Computed values

[r²SCAN] Pr4SnTe3 [I4/mmm]: crystallographic density D_x = 6.64 g/cm^3, energy relative to competing phases = -3 meV/atom, N(E_F) = 0.42 per eV per atom
[r²SCAN] Ti3MnCo4 [#166]: calculated VBM–CBM gap = 0.00 eV
[anisotropic Eliashberg theory in r2SCAN] Ti4TaN4 [#87]: anisotropic Eliashberg T_c (r2SCAN) = 2.8 K
[r2SCAN+rVV10] RbGeH [#11]: thermoelastic relaxation strength Δ_TE (r²SCAN, T = 300 K) = 25.97 parts per thousand
[r2SCAN+rVV10] stannite CuZn2GaSe4 [#121]: maximum M_2 (longitudinal acoustic mode) = 21.25 10⁻¹⁵ s³/kg, maximum Brillouin figure of merit n⁷p²/(ρv) = 112 10⁻⁹ m² s/kg, pressure derivative of the average refractive index (dn/dP) = -9.28 10⁻³ per GPa, maximum stress-optic constant C = 26.07 per TPa
[r²SCAN] Y4PtAg3 [#123]: net magnetization = 0.00 μB per atom
[strained cells' levels (r2SCAN, without spin-orbit coupling)] GeSi7 [#215]: hole deformation potential Ξ_h = 3.2 eV
[HSE06] BiNiO(AsO4) [P-1]: calculated VBM–CBM gap = 4.37 eV
[HSE06+D3] As2Te2Se [#166]: calculated E_g^dir = 0.70 eV, crystallographic density D_x = 6.52 g/cm^3, energy relative to competing phases = -7 meV/atom
[HSE06, on the structure from r2SCAN, of the electrons alone, at long wavelengths] Pb3ZnTa2O9 [#8]: optical birefringence from the HSE06 hybrid functional = 0.052, n (HSE06) = 2.301
[r2SCAN0] FeSi-type RuSi [#198]: calculated E_g^dir = 1.63 eV, calculated band gap including spin-orbit coupling = 1.40 eV, crystallographic density D_x = 8.46 g/cm^3, energy relative to competing phases = -121 meV/atom [experiment: band gap = 0.31 eV (activated resistivity), band gap = 0.26 eV (electrical transport), density = 8.3 g/cm³ (cubic, T^4)]
[HSE06] SrY4GeTe5 [#12]: formation energy from the elements = -1.57 eV/atom